DFT results

* alpha-Ge: r²SCAN (remark: without LO-TO splitting) ω_max(Γ) 296 1/cm; vs measured: highest zone-centre phonon 301 cm⁻¹ (Raman spectroscopy)
* NbPd₄ (I4/m), -1% isotropic strain within the (001) plane: HSE06 near-Fermi-level density of states (DOS, window half-width ≈ 0.2 eV) 0.533 states/eV per atom, total energy per atom referenced to zero strain 1.659 meV/atom, average in-plane stress (tensile positive) -1.799 GPa
* K2AcSbTe4 (P2/m): r²SCAN calculated band gap 1.37 eV
* Sr5SeS3Te (Cm): r²SCAN density 4.064 g/cc, mean distance to the closest neighbouring atom 3.015 Å, lattice parameter a 13.89 Å, unit cell dimension b 6.260 Å, c-axis length 9.833 Å, interaxial angle β in the conventional cell 134.9 deg
* Rb2ScCl5 (P4/mmm): GGA-PBEsol (remark: doubtful) electron band mass 2.55 m₀
* BeZn₃S₄ (P4̄3m): LDA ε(0) 8.5
* L12 ScIr₃: SCAN+rVV10 near-Fermi-level density of states (DOS, window half-width ≈ 0.2 eV) 1.001 states/eV per atom, Fermi velocity averaged over the Fermi surface 4.212 10⁵ m/s
* half-Heusler HfRhBi: PET-OMAD-S (machine-learned potential) (remark: without LO-TO splitting) ω_max(Γ) 181 1/cm
* Mg₂ZnCu₃ (R3̄m): WC near-Fermi-level density of states (DOS, window half-width ≈ 0.2 eV) 0.390 states/eV per atom
* Na₂PdH₄ (I4/mmm): HSE06 calculated Eg (direct) 3.484 eV
* Ag3NbS3Se (R3m): GGA-PBEsol second-order elastic constant C13 22.43 GPa, second-order elastic constant C33 38.97 GPa, second-order elastic constant C44 20.21 GPa, isotropic Poisson ratio (VRH) 0.289, longitudinal wave speed cL in a polycrystal 3.218 km s⁻¹, shear sound speed (polycrystalline) 1.752 km s⁻¹
* YPb₂ (Cmcm), +0.75% isotropic strain within the (100) plane: HSE06 near-Fermi-level density of states (DOS, window half-width ≈ 0.2 eV) 0.453 states/eV per atom
* Ca₂FeAgO₆ (R3̄): r²SCAN enthalpy of formation -1.75 eV atom⁻¹
* K₄SeSO₆ (P3m1), -3% biaxial strain parallel to (0001), zero out-of-plane strain: HISS calculated band gap 6.51 eV
* HfZrO4 (I-4m2), -0.75% biaxial strain in the (001) plane: r²SCAN lattice parameter a 3.966 Å, c-axis length 10.70 Å, density 6.587 g/cc, mean distance to the closest neighbouring atom 2.052 Å, minimum distance from O to its nearest neighbors 2.046 Å, largest O–ligand distance in the first coordination shell 2.169 Å
* Ni4AlGe3 (Im-3m): HSE06 compression modulus 159 GPa
* MgIrCuGa (F4̄3m): GGA-PBEsol lowest zone-center optical phonon frequency (negative if imaginary) 113.3 1/cm
* Sr₂AuO₂I (R3̄m): r²SCAN (remark: without LO-TO splitting) ω_max(Γ) 591 1/cm
* CaO₂ (Cmcm), keeping the SrO₂ lattice: LDA (remark: without LO-TO splitting) ω_max(Γ) 875 1/cm
* TiNb₅Fe₄Pd₂ (I4/mmm): MACE-MPA-0 (machine-learned potential) compression modulus 176 GPa
* KHBr2 (I4/mcm): GGA-PBEsol density 3.087 g/cc, mean distance to the closest neighbouring atom 2.127 Å, lattice parameter a 7.256 Å, c-axis length 8.168 Å, average distance from the Br site to the atoms in its nearest-neighbour shell 1.706 Å
* Cd₂BaP₂ (I4/mmm): HSE06 atomic volume 24.9 A^3/atom
* HfAuZn (P6̄m2): WC+SOC near-Fermi-level density of states (DOS, window half-width ≈ 0.2 eV) 0.544 states/eV per atom, Fermi velocity averaged over the Fermi surface 5.544 10⁵ m/s
* RbPbIrH6 (F-43m): LC-ωPBE (remark: without LO-TO splitting) ω_max(Γ) 2061 1/cm